Computed values

With our DFT code (r²SCAN, Freysoldt), we obtain for Nb–VO–Al complex (threefold O site) in HfO2 at Δμ(O) = −4 eV an adiabatic detrapping energy of the first captured electron of 1.94 eV, a U parameter of the defect centre of 0.515 eV and an Eb of 0.787 eV.

With DD-r²SCANH with spin-orbit coupling, we obtain for Al2YLaO6 (Pmc21) a lowest direct band-to-band transition energy minus band gap in DD-r2SCANH of 0.00 eV.

Calculations on the (10-10) face of AlSc2F9 (P-3m1) with DFT-r2SCAN (remark: may be polar) yield a surface energy per unit area of 2.31 J/m^2.

Calculations on Ru2TiSi2 (I4/mmm) with DFT-r2SCAN (remark: the magnetic order is undecided) yield a maximum atomic magnetic moment μ_max of 0.68 μ_B, a net magnetization of 0.12 T, an abs((N_↑ − N_↓)/(N_↑ + N_↓)) at EF of 14 % and an energy by which FM order is favored over the best competing order of 3 meV per magnetic atom.

With r²SCAN+rVV10, we obtain for Mg2CaAs2 (P-3m1) a magnetic moment per atom of 0.00 μB per atom.

With VASP (LDA), we obtain for Cd displaced from its lattice site in GaN at −2% strain a threshold electron energy Eth for atomic displacement of 747 keV, an E_f(FP) of 10.9 eV, a return barrier Eb of 0.489 eV and an Ω_rel (pair) of 13.3 Å3.

With DFT-PBE, we obtain for the (001) surface of Rb3Cu4Se4 (C2/m) a work function of 2.16 eV.

Calculations on YAsTe (Cmcm) with DFT-PBE yield a theoretical density of 5.37 g/cm³, a cohesive energy Ec of 4.31 eV/atom and a DOS(EF) of 0.37 per eV per atom.

With DFT-HSE06, we obtain for VLa2LiO6 (R-3) a calculated direct band gap of 3.43 eV.

Calculations on the (0001) face of Pb3Pt (R-3) with RPBE yield a DFT-RPBE adsorption energy E_ads of H of 0.19 eV.

Calculations on AlN: AlN with 1 C, 1 Si and 2 H added, and 1 Al and 1 N removed, structure d2905c with our DFT code (PBEsol) yield a ΔE vs. initial structure of -1.06 eV.

With DFT-PBEsol, we obtain for Sr2AlNbO6 (Fm-3m) a magnetic moment per atom of 0.00 μB per atom.

Calculations on Ge with 37% Si, doped with 10^19.95 cm⁻³ Ga, grown at 650 °C with VASP (PBEsol with hybrid band edges) yield a log₁₀ of the valence-band hole concentration in cm⁻³ of 19.95, a log₁₀(solubility/cm⁻³) of 20.00 and a dopant supersaturation of -0.0228 eV.

With r²SCAN+rVV10, we obtain for cubic inverse perovskite Ca3SiO a theoretical density of 2.66 g/cm³, a formation energy ΔEcp relative to the most competing phases of -29 meV per atom and a cohesive energy Ec of 4.54 eV/atom.

With an independent-particle absorption spectrum (r²SCAN+rVV10, shifted to HSE06's gap), we obtain for SrCsH3 (Pm-3m) (gap: HSE06, wavelength: 589, thickness: 500) a calculated offset of the absorption edge above Eg of 0.00 eV, a spread of the absorption onset energy E_onset between polarisations of 0.00 eV, a linear absorption coefficient at a wavelength of 589 nm of 0.00 per μm, a maximum theoretical power conversion efficiency (PCE) of a solar absorber layer 500 nm thick of 0.2 %, a refractive index n (λ = 589 nm) of 1.77 and a birefringence (λ = 589 nm) of 0.000.

With DFT-r2SCAN, we obtain for Ta4ZrB10 (Cmmm) a magnetic moment per atom of 0.00 μB per atom.

Calculations on W3ReGeAs5 (Cm) with DFT-r2SCAN yield a cell volume per atom of 17.2 Å³/atom.

With DFT-r2SCAN, we obtain for Sn2Rb2O3 (C2/m) a cell volume per atom of 23.4 Å³/atom. In experiments on Sn2Rb2O3 (R-3m), the volume is 23.07 Å³/atom (diffraction).

With DFT-r2SCAN, we obtain for NbScO4 (P21/c) (no spin) a calculated direct band gap of 2.51 eV. Experiment gives NbScO4 (monoclinic wolframite-type, P2/c) a band gap of 4.8 eV (powder, UV-vis diffuse reflectance).

Calculations on Sn3Ca (Pm-3m) with DFT-PBE yield an E_f of -0.39 eV/atom. Experiment gives it a formation enthalpy of -179.9 kJ/mol (powder, 298 K, experimental value quoted from Kubaschewski and Villa).

With DFT-r2SCAN, we obtain for the (100) face of Sn2Au2Cs (C2/m) a surface energy per unit area of 0.22 J/m^2.

Calculations on CuTbS2 (P21/c) with DFT-r2SCAN (remark: 4f moments left out) yield a magnetic moment per atom of 0.00 μB per atom.

With DFT-r2SCAN, we obtain for SnBe2La2O7 (P-421m) a theoretical density of 5.65 g/cm³, a formation energy ΔEcp relative to the most competing phases of 68 meV per atom and a cohesive energy Ec of 6.20 eV/atom.

With DFT-PBE, we obtain for Au7K4Ge2 (R-3m) a magnetic moment per atom of 0.00 μB per atom.

With r²SCAN+rVV10, we obtain for the (001) surface of Zr3Bi2H4 (I4/mmm) a work function of 4.29 eV.

With DFT-r2SCAN, we obtain for Be2IrBa (R-3m) a theoretical density of 7.49 g/cm³, a cohesive energy Ec of 4.48 eV/atom and a DOS(EF) of 0.46 per eV per atom.

Calculations on Sn2CuMn4Sb2 (Pmm2) with DFT-r2SCAN yield a maximum atomic magnetic moment μ_max of 3.92 μ_B, a net magnetization of 0.94 T, an abs((N_↑ − N_↓)/(N_↑ + N_↓)) at EF of 20 % and an energy by which FM order is favored over the best competing order of 25 meV per magnetic atom.

With r²SCAN+U, we obtain for La2CoAlO6 (R-3) a magnetic moment per atom of 0.00 μB per atom.

With DFT-PBE, we obtain for the (101) surface of Zr2Fe (I4/mcm) (no spin) a work function of 3.73 eV.

Calculations on Cd3GeO5 (P4/nmm) with r²SCAN+rVV10 yield an E_f of -1.52 eV/atom.

With the study of doping limits (r²SCAN, against HSE06's band edges), we obtain for Sr3WN4 (Pbca) a p-type doping limit above the VBM of 0.93 eV, a depth of the n-type pinning level below the bottom of the conduction band of -0.20 eV and a max(n-type doping limit below CBM, p-type doping limit above VBM) of 0.93 eV.

With DFT-HSE06, we obtain for Ba2H2Te (P-3m1) a calculated Eg of 2.62 eV.